nickel rhodite (space group Imma, No. 74) by r²SCAN+U -> atomic volume 11 A^3/atom
Cu8P7 (space group P-3m1), no spin by r²SCAN+rVV10 -> atomic volume 15 A^3/atom
Ti5NiN (titanium nickel nitride) (space group P4/mmm, No. 123) by r2SCAN -> atomic volume 14 A^3/atom
Zr2TiO6 (zirconium titanium oxide) (space group P-62m, No. 189) by r2SCAN -> atomic volume 9 A^3/atom
NiMgGe3As4 (space group P63/mmc, No. 194) by r²SCAN+rVV10 -> atomic volume 20 A^3/atom
BaLa2Ge5 (barium lanthanum germanide) (space group Fdd2, No. 43) by HSE06 -> atomic volume 27 A^3/atom
Ga3Ge2 (gallium germanide) (space group C2, No. 5) by r2SCAN -> atomic volume 21 A^3/atom
Y2Pt2Te5 (space group Pna21), no spin by r²SCAN+rVV10 -> atomic volume 28 A^3/atom
stannite CdAg2GeSe4 by r²SCAN+rVV10 -> atomic volume 26 A^3/atom
Fe2VS4 (iron vanadium sulfide) (space group P-3m1, No. 164) by r2SCAN -> atomic volume 20 A^3/atom
Sc4PtSi4 (scandium platinum silicide) (space group C2/m, No. 12) by r2SCAN -> atomic volume 18 A^3/atom
YSbSe4 (space group P-3m1, No. 164) by r²SCAN+rVV10 -> atomic volume 26 A^3/atom
zinc zirconate (space group Pca21, No. 29) by r2SCAN -> atomic volume 12 A^3/atom
La-Co-Cu-Ag compound LaCo2Cu2Ag (space group Cmmm, No. 65) by r2SCAN -> atomic volume 16 A^3/atom
Ga2MgSiP4 (space group I-42m, No. 121) by r2SCAN -> atomic volume 21 A^3/atom
WRe3C4 (tungsten rhenium carbide) (space group P-6m2, No. 187) by r2SCAN -> atomic volume 10 A^3/atom
CrSnF7 (chromium tin fluoride) (space group Cmme, No. 67) by r²SCAN+U+rVV10 -> atomic volume 11 A^3/atom
CaMnBeP2 (calcium manganese beryllium phosphide) (space group P-3m1, No. 164) by r2SCAN -> atomic volume 18 A^3/atom
Cm6NiAs2 (space group P-62m, No. 189) by r2SCAN -> atomic volume 26 A^3/atom
LaMnC (lanthanum manganese carbide) (space group P4/nmm, No. 129) by r²SCAN+rVV10 -> atomic volume 17 A^3/atom
BiV3O6 (bismuth vanadium oxide) (space group Pna21, No. 33) by r²SCAN+U+rVV10 -> atomic volume 12 A^3/atom
Lu3CuO5 (lutetium copper oxide) (space group P-3c1, No. 165) by r2SCAN -> atomic volume 13 A^3/atom
Al4Ni3Tc7V7B14 (space group Amm2, No. 38) by r2SCAN -> atomic volume 10 A^3/atom
NiAl2O5 (nickel aluminum oxide) (space group P21/m, No. 11) by r²SCAN+U -> atomic volume 10 A^3/atom
Ni3TiO5 (space group R-3m) by r²SCAN+U -> atomic volume 10 A^3/atom
Cu4AlP2 (copper aluminum phosphide) (space group Cm, No. 8) by r²SCAN+rVV10 -> atomic volume 15 A^3/atom
KLi3S2 (potassium lithium sulfide) (space group P-3m1, No. 164) by r2SCAN -> atomic volume 18 A^3/atom
GaSiP (space group Imm2, No. 44), without spin polarization by r2SCAN -> atomic volume 20 A^3/atom
Ti4Te5 (titanium telluride) (space group C2/c, No. 15) by r²SCAN+rVV10 -> atomic volume 25 A^3/atom
gallium sesquioxide (space group I212121, No. 24) by r²SCAN+U -> atomic volume 10 A^3/atom; vs expt.: Ga2O3 (C2/m): volume = 10.44 Å³/atom (273 K, diffraction)
Ga8C (gallium carbide) (space group C2, No. 5) by r2SCAN -> atomic volume 18 A^3/atom
NiPd6InTe (space group I4/mmm) by PBEsol -> atomic volume 16 A^3/atom